Calculated properties

compound & symmetry & system & observed & method & remark & result \\
\hline
Ge₃Si₆Sn₇ & Pm, monoclinic & - & - & r2SCAN meta-GGA & - & energy of formation 0.18 eV per atom \\
Nb₂O₈VW & Pm, monoclinic & - & - & r2SCAN meta-GGA & - & density of states within about 0.4 eV of the Fermi level 0.377 states/eV per atom; spin polarisation near the Fermi level 30.60 %; largest spin moment on one atom 1.421 μB \\
CP₂Ta₃ & R32, rhombohedral & - & - & PET-OMat-S (machine-learned potential) & - & energy of formation -0.54 eV per atom \\
rock-salt AgBr & Fm-3m & -0.5% biaxial strain in the (111) plane & unstrained AgBr (Fm-3m): band gap = 2.6 eV (optical excitation energy) & HSE06 hybrid DFT & - & computed band gap 2.01 eV \\
S₅TaV & P2/m, monoclinic & - & - & SCAN & doubtful: it includes the strain energy of another functional's geometry & energy of formation -0.60 eV per atom \\
Co₂CuGaO₄ & C2/m, monoclinic & - & - & DFT-LDA & - & computed band gap 0.00 eV \\
CN₄Ti₄V & R3m, rhombohedral & - & - & DFT (PBE) & - & volume 9.5 Å³ per atom \\
Ba₂NbO₆Sc & Amm2, orthorhombic & - & - & MACE-MPA-0 (machine-learned potential) & - & energy of formation -3.17 eV per atom \\
Ge₃HfS₉Sn₂ & Cmmm, orthorhombic & - & - & DFT (PBEsol) & - & energy of formation -0.15 eV per atom \\
Ba₄InNbO₈ & C2/m, monoclinic & (100) plane strained biaxially by +2% & - & r2SCAN meta-GGA & - & energy relative to the unstrained cell 7.123 meV/atom; mean in-plane stress, positive in tension 3.522 GPa \\
GeO₄Sn & P6₃mc, hexagonal & lattice parameters set to GeTiO₄ values & - & r2SCAN meta-GGA & - & computed band gap 3.83 eV \\
YSc2InN4 & P4mm & at 7.5 GPa & - & GW (G₀W₀@PBE) & - & computed smallest direct gap 1.124 eV \\
Hf2WTiO8 & C2/m & - & - & DFT-LDA & doubtful: it includes the strain energy of another functional's geometry & energy of formation -3.21 eV per atom \\
Ge₂N₄Si & P2₁/m, monoclinic & - & - & PBE0@PBE & - & computed smallest direct gap 4.800 eV \\
BInN₂ & R3m, rhombohedral & - & - & DFT-LDA & - & volume 10.2 Å³ per atom \\
fluorite zirconia & - & - & band gap = 5.8 eV (cubic fluorite, indirect) & GW (G₀W₀@PBE) & - & computed band gap 4.84 eV \\
Cr₂MoO₉ & Cmmm, orthorhombic & - & - & PW91 & - & energy of formation -1.55 eV per atom \\
TaVSe5 & Pm & - & - & TPSS & - & computed band gap 0.17 eV \\
tetranickel nitride & P4̄3m, cubic & (001) plane strained biaxially by +1% & - & DFT (PBE) & - & computed band gap 0.00 eV \\
GaAl3N4 & C2/m & - & Al0.75Ga0.25N (alloy, wurtzite, P63mc): band gap = 5.25 eV (film, 300 K, deep-UV photoluminescence) & DFT (PBE) & - & computed smallest direct gap 2.783 eV \\
diamond cubic silicon & Fd3̄m, cubic & - & volume = 20.02 Å³/atom (diffraction) & vdW-DF2 & - & volume 21.6 Å³ per atom \\
AlCuNb₂ & Pmmm, orthorhombic & +2% biaxial (001) strain at constant perpendicular cell length & - & DFT (PBEsol) & without LO-TO splitting & top optical phonon 330 cm⁻¹ \\
BiSbSeTe₂ & R3m, rhombohedral & uniaxial [0001] strain of -2.4% & - & DFT-LDA & - & energy relative to the unstrained cell 2.063 meV/atom; uniaxial stress, positive in tension -0.927 GPa \\
As₅In₈P₃ & Amm2, orthorhombic & Amm2-type order, 42% pairs of dissimilar atoms & - & SevenNet-0 (machine-learned potential) & - & energy of formation -0.22 eV per atom \\
AgBiO₂ & R3̄m, rhombohedral & - & - & HSE06@PBE & - & computed smallest direct gap 3.084 eV \\
Mg2ZnO3 & P-3m1 & +1% uniaxial strain along [0001] & - & PET-OMAD-S (machine-learned potential) & - & energy relative to the unstrained cell 0.886 meV/atom; uniaxial stress, positive in tension 3.027 GPa \\
PbNi3SnS2 & R-3m & - & - & DFT (PBE) & without LO-TO splitting & top optical phonon 360 cm⁻¹ \\
SeTeZn₂ & P3m1, trigonal & - & - & SevenNet-l3i5 (machine-learned potential) & - & volume 26.7 Å³ per atom \\
berlinite aluminum phosphate & P3₁21, trigonal & - & density = 2.57 g/cm³ (printed as specific gravity), a = 4.942, c = 10.97 Å (berlinite, α-quartz type) & DFT (PBE) & - & density 2.460 g/cm³; mean distance to the nearest neighbour 1.578 Å; lattice constant a 5.054 Å; lattice constant c 11.16 Å; mean distance from the P site to its 4 nearest neighbours 1.543 Å \\
B₂MnNb₂ & P4/mbm, tetragonal & - & - & DFT (PBEsol) & - & volume 11.0 Å³ per atom \\
Li7TaSe6 & R3 & - & - & MACE-MPA-0 (machine-learned potential) & - & volume 20.6 Å³ per atom \\
Mn₂MoRu₄Zr & R3̄m, rhombohedral & (0001) plane strained biaxially by +1.5% & - & DFT (PBEsol) & - & lattice constant a 4.397 Å; lattice constant c 21.07 Å; density 9.901 g/cm³; mean distance to the nearest neighbour 2.580 Å; shortest distance from Mn to its first shell of neighbours 2.563 Å; longest distance from Mn to its first shell of neighbours 3.087 Å \\